* CoB in Pnma, pH: 7: a Pourbaix diagram (r2SCAN, with tabulated energies of ions and oxides) ΔG_pbx (pH 7, 0 V) 1.27 eV per atom, atomic fraction lost to dissolution or gas evolution at pH 7 and 0 V (excluding O and H) 100 %, volume of O-bearing solid corrosion products normalized to the volume of material consumed (pH 7, 0 V) 0.0
* Ba6Mg19Al4 in F-43m, pH: 7: a Pourbaix diagram (r2SCAN, with tabulated energies of ions and oxides) ΔG_pbx (pH 7, 0 V) 4.39 eV per atom, atomic fraction lost to dissolution or gas evolution at pH 7 and 0 V (excluding O and H) 86 %, volume of O-bearing solid corrosion products normalized to the volume of material consumed (pH 7, 0 V) 0.2
* ZnHfN2 in Pm, pH: 7: a Pourbaix diagram (r2SCAN, with tabulated energies of ions and oxides) ΔG_pbx (pH 7, 0 V) 1.23 eV per atom, atomic fraction lost to dissolution or gas evolution at pH 7 and 0 V (excluding O and H) 75 %, volume of O-bearing solid corrosion products normalized to the volume of material consumed (pH 7, 0 V) 0.7
* W3Mo3Ge2Si10 in Cmmm, pH: 7: a Pourbaix diagram (r2SCAN, with tabulated energies of ions and oxides) ΔG_pbx (pH 7, 0 V) 2.26 eV per atom, atomic fraction lost to dissolution or gas evolution at pH 7 and 0 V (excluding O and H) 83 %, volume of O-bearing solid corrosion products normalized to the volume of material consumed (pH 7, 0 V) 0.4
* WNiB in Pnma, pH: 7: a Pourbaix diagram (r2SCAN, with tabulated energies of ions and oxides) ΔG_pbx (pH 7, 0 V) 0.91 eV per atom, atomic fraction lost to dissolution or gas evolution at pH 7 and 0 V (excluding O and H) 67 %, volume of O-bearing solid corrosion products normalized to the volume of material consumed (pH 7, 0 V) 0.0
* Ti2Os3Si in Immm, pH: 7: a Pourbaix diagram (r2SCAN, with tabulated energies of ions and oxides) ΔG_pbx (pH 7, 0 V) 1.39 eV per atom, atomic fraction lost to dissolution or gas evolution at pH 7 and 0 V (excluding O and H) 17 %, volume of O-bearing solid corrosion products normalized to the volume of material consumed (pH 7, 0 V) 0.7
* 2H-NaTaS2, pH: 7: a Pourbaix diagram (r2SCAN, with tabulated energies of ions and oxides) ΔG_pbx (pH 7, 0 V) 0.54 eV per atom, atomic fraction lost to dissolution or gas evolution at pH 7 and 0 V (excluding O and H) 75 %, volume of O-bearing solid corrosion products normalized to the volume of material consumed (pH 7, 0 V) 0.6
* Ti4WGe5Sb5 in P4/nmm, pH: 7: a Pourbaix diagram (r2SCAN, with tabulated energies of ions and oxides) ΔG_pbx (pH 7, 0 V) 1.08 eV per atom, atomic fraction lost to dissolution or gas evolution at pH 7 and 0 V (excluding O and H) 40 %, volume of O-bearing solid corrosion products normalized to the volume of material consumed (pH 7, 0 V) 0.4